First-principles data

triclinic Be6Cd23PbSe30 in P1
functional: HSEsol
atomic volume: 25 Å³ per atom

indium vanadate-I
functional: HSE
atomic volume: 14 Å³ per atom
experimental value: InVO4 (Cmcm): volume = 13.53 Å³/atom (diffraction)

orthorhombic AlFe2Pt3 in Cmmm
functional: r²SCAN
atomic volume: 14 Å³ per atom

CrB-type ScSi in Cmcm
functional: r²SCAN
atomic volume: 18 Å³ per atom

trigonal LiNi2Se2 in P-3m1
functional: r²SCAN
atomic volume: 16 Å³ per atom

monoclinic AsSeTe in C2/m
functional: r²SCAN
atomic volume: 30 Å³ per atom

orthorhombic barium tetratitanate (BaTi4O9) in Pmmn
functional: r²SCAN
atomic volume: 12 Å³ per atom

rhombohedral Cd2KP3Zn2 in R-3m
functional: r²SCAN
atomic volume: 22 Å³ per atom